DFT results

Al9Ta2Ti (Fmmm, orthorhombic) by PBE → density of electronic states g(E) within roughly 0.4 eV on either side of the Fermi level 0.271 states/eV per atom
Ge3Si (P-4m2, tetragonal) by PBEsol → cell volume per atom 22.2 Å3/atom
Fe2Ni, (10-10) film, about 10 Å thick ({211} on the underlying cubic axes) by LDA → work function Φ 4.55 eV
PtPd2Ni3Si3 (Amm2), (010) surface, 10.6 Å film by PBE → work function Φ 4.73 eV
MoS4W (P-6m2, hexagonal) by r2SCAN+D3(BJ) → Hill shear modulus 43.00 GPa, VRH Young's modulus 104.5 GPa, elastic constant C11 245.9 GPa, elastic constant C12 60.09 GPa, elastic constant C13 10.11 GPa, elastic constant C33 54.08 GPa
boron nitride (BN) (F-43m, cubic), (1 1 0) surface plane, 9.0 Å film by HSEsol → computed E_g^dir 4.114 eV [experiment: BN (hexagonal layered, P63/mmc): smallest direct gap = 6.36 eV (film, 300 K, photocurrent excitation spectroscopy)]
HfOs2 Laves phase, Zr_Hf, 1 in 12 by PBE → density of electronic states g(E) within roughly 0.4 eV on either side of the Fermi level 0.896 states/eV per atom
B3As2Sb (Imm2), (100) surface, 3.5 Å film by revPBE (remark: doubtful: it includes the strain energy of another functional's geometry) → surface energy per unit area 0.84 J m-2
AlGaIn2N4 (Pm, monoclinic) by PET-OMAD-S (machine-learned potential) → Hill shear modulus 74.86 GPa, VRH Young's modulus 193.9 GPa, energy relative to the composition-weighted average of Ga3AlN4 and In3AlN4 in their Pm forms -2.480 meV/atom, Hill-averaged Poisson ratio 0.295, Vickers hardness predicted by an empirical model 11.30 GPa, longitudinal wave speed c_L in a polycrystal 6.509 km/s
beta-AgMgSb(1 0 0) surface, 11.1 Å film by MACE-MPA-0 (machine-learned potential) → surface energy per unit area 0.48 J m-2
GaInSb2 (P3m1, trigonal) by PBEsol → E_form -0.07 eV per atom
CsLi3S2 (P-3m1) by PET-OMat-S (machine-learned potential) → cell volume per atom 33.6 Å3/atom
Mn2FeGe (Ama2), (100) surface, 6.2 Å film by PBE → work function Φ 4.57 eV
CNTi2(11-20) surface (R-3m, rhombohedral), 4.5 Å film by LDA → work function Φ 3.92 eV
In2SeS (Cm), sheet, 1 layer by PET-OMAD-S+D3(BJ) (machine-learned potential) → E_form -0.41 eV per atom
bronze-phase titanium dioxide by PBE → cell volume per atom 12.2 Å3/atom [experiment: TiO2 (P42/mnm): volume = 10.39 Å³/atom (300 K, diffraction)]
AlAsInSb (P3m1, trigonal), neutral V_Al (next to 4 As), 36-atom cell, from the pure elements by PBEsol (remark: doubtful) → formation enthalpy 3.15 eV
Sb2Se2Te, atomically thin sheet, under -1.6% of biaxial strain in its plane by HSE06 (remark: doubtful) → electron affinity (EA) 4.28 eV
PbSi6Sn(11-20) surface (R3m, rhombohedral), 12.3 Å film by PBE+SOC (remark: doubtful: it includes the strain energy of another functional's geometry) → surface energy per unit area 0.73 J m-2
IrPtSi2(1 0 0) surface (Pmn21, orthorhombic), 3.5 Å film by PBEsol → surface energy per unit area 1.70 J m-2
GdCuAl3 (I4mm), (100) surface, 8.3 Å film by PBEsol → work function Φ 4.16 eV
zircon-type hafnium silicate(1 1 0) surface, 9.3 Å film by PBE (remark: doubtful: it includes the strain energy of another functional's geometry) → surface energy per unit area 1.16 J m-2
Rh2Th(10-10) surface (P63/mmc, hexagonal), 16.2 Å film by PBEsol → computed E_gap 0.00 eV
Co2Fe3(0001) surface (R-3m, rhombohedral), 8.2 Å film by PBE → work function Φ 4.31 eV